Computed values

DFT (r2SCAN) run on USn in R-3m, +0.8% uniaxial strain along [0001] finished: atomic volume = 24 A^3/atom
WC run on Mn4Ni5 in No. 139 (remark: not the ground state) finished: total magnetic moment per atom = 1.8 Bohr magnetons per atom
TASK run on C2H12N12O4 in No. 15, under 3 GPa finished: computed energy gap = 2.3 eV
DFT (PBEsol) run on Sc6AlGaO in No. 119 finished: computed energy gap = 0.0 eV
MACE-MPA-0 (machine-learned potential) run on MnNi14Sn in No. 123 finished: C44 = 114.6 GPa, Poisson's ratio from the Hill-averaged bulk and shear moduli = 0.308, longitudinal sound speed in the polycrystalline material = 5.776 km/s, transverse wave speed c_T in a polycrystalline solid = 3.044 km/s, Debye temperature derived from elastic moduli = 448.3 K
DFT (PBEsol) run on FeCoIn in No. 107 finished: lowest zone-centre optic mode frequency (negative when imaginary) = 154.6 cm⁻¹
r2SCAN+rVV10 run on SnPt2MoTe8 in No. 10 finished: formation energy per atom = -0.2 eV per atom
hybrid DFT (HSE06) run on TaMnPt6 in No. 123 finished: DOS near E_F (about ±0.2 eV) = 0.347 states/eV per atom, spin polarization P close to the Fermi level = -16.58 %, largest on-site spin moment = 4.452 Bohr magnetons
DFT (r2SCAN) run on δ′-NbN, +1.5% [11-20] uniaxial strain finished: mean ε_trans = -0.364 %
HSE06+D3(BJ) run on ordered SbGaS0.5Se2.5 in No. 164, +0.5% [11-20] uniaxial strain finished: DOS near E_F (about ±0.2 eV) = 0.096 states/eV per atom
DFT (r2SCAN) run on Pb5ZnSeTe5 in No. 156 finished: electron effective mass = 0.19 m0
DFT (r2SCAN) run on PbSn2CdS4 in No. 10 finished: atomic volume = 24 A^3/atom
HLE16 run on LiScRhSb in F-43m finished: computed energy gap = 0.7 eV
PET-OMat-S (machine-learned potential) run on ordered In0.8Al0.2Sb in No. 8 finished: isotropic shear modulus μ (Hill approximation) = 19.08 GPa, Hill-averaged Young's modulus = 49.39 GPa, Poisson's ratio from the Hill-averaged bulk and shear moduli = 0.294, Vickers hardness H_V from an empirical formula = 2.881 GPa, longitudinal sound speed in the polycrystalline material = 3.557 km/s, transverse wave speed c_T in a polycrystalline solid = 1.921 km/s
DFT (PBEsol) run on ordered Zn0.5Cd0.5S0.25Se0.25Te0.5 in No. 38, (001) in-plane biaxial strain of -2.4% finished: electron effective mass = 0.07 m0
DFT (r2SCAN) run on ordered W0.5Mo2.5Al in No. 115 finished: DOS near E_F (about ±0.2 eV) = 0.439 states/eV per atom
DFT (PBEsol) run on NaLi2AcP2 in P-3m1 finished: C13 = 26.09 GPa, C33 = 95.49 GPa, C44 = 46.61 GPa, median energy of optical transitions = 3.495 eV, Poisson's ratio from the Hill-averaged bulk and shear moduli = 0.184, longitudinal sound speed in the polycrystalline material = 4.895 km/s
v2-sregTM run on L12 Fe3Pt in No. 221, +1.5% [110] uniaxial strain finished: average v_F = 3.537 10⁵ m/s, spin polarization P close to the Fermi level = -64.52 %, largest on-site spin moment = 2.859 Bohr magnetons; vs experimental value: unstrained Fe3Pt (Pm-3m): ordered moment 2.7 μB (for Fe)
DFT (r2SCAN) run on Na2MnSnO4 in P2/m, spins alternating (100) planes finished: total magnetic moment per atom = 0.0 Bohr magnetons per atom
hybrid DFT (HSE06) run on CdSnBi2 in No. 59, same cell size and shape as HgSnBi2 finished: DOS near E_F (about ±0.2 eV) = 0.403 states/eV per atom
hybrid DFT (HSE06) run on KBrF2 in No. 166 finished: formation energy per atom = -1.8 eV per atom
DFT (r2SCAN) run on BaGe2 in No. 191, same cell size and shape as BaSi2 finished: average nearest-neighbor distance ⟨d_NN⟩ = 2.749 angstrom, mean bond length between the Ge site and its 3 nearest neighbours = 2.378 angstrom
MACE-MPA-0 (machine-learned potential) run on Y4LuSb5 in No. 87 finished: atomic volume = 30 A^3/atom
r2SCAN0 run on C8H6O4S2W in P-1 finished: computed lowest direct band-gap energy E_dir = 3.460 eV
DFT (r2SCAN) run on Pt2PdNi3 in No. 10 finished: computed energy gap = 0.0 eV
DFT (PBEsol) run on Zr8W in No. 139 finished: bulk modulus B_0 = 99 GPa
DFT (r2SCAN) run on ordered Ta0.5Nb0.5Mo in No. 47, -3% (010) biaxial strain, out-of-plane dimension fixed finished: average nearest-neighbor distance ⟨d_NN⟩ = 2.726 angstrom, shortest Nb–neighbor distance in the first coordination shell = 2.726 angstrom, longest Nb–X distance (X = first-shell neighbor) = 2.738 angstrom
CHGNet 0.3.0 (machine-learned potential) run on GdY3Cu2O8 in No. 38, +1% [010] uniaxial strain finished: E(ε) − E(0) = 0.977 meV/atom, uniaxial stress (+ tensile, − compressive) = 2.400 GPa
rev-vdW-DF2 run on PdGeS2Se in No. 12 finished: formation energy per atom = -0.4 eV per atom
DFT (r2SCAN) run on SrNiF6 in No. 148 finished: formation energy per atom = -2.7 eV per atom
DFT (PBEsol) run on Hf2TiIrO8 in No. 12, (001) in-plane biaxial strain of -4.5% finished: computed energy gap = 0.0 eV
hybrid DFT (HSE06) run on MgAt2 in No. 122 finished: C13 = 4.84 GPa, C33 = 9.03 GPa, C44 = 5.46 GPa, Poisson's ratio from the Hill-averaged bulk and shear moduli = 0.231, longitudinal sound speed in the polycrystalline material = 1.301 km/s, transverse wave speed c_T in a polycrystalline solid = 0.770 km/s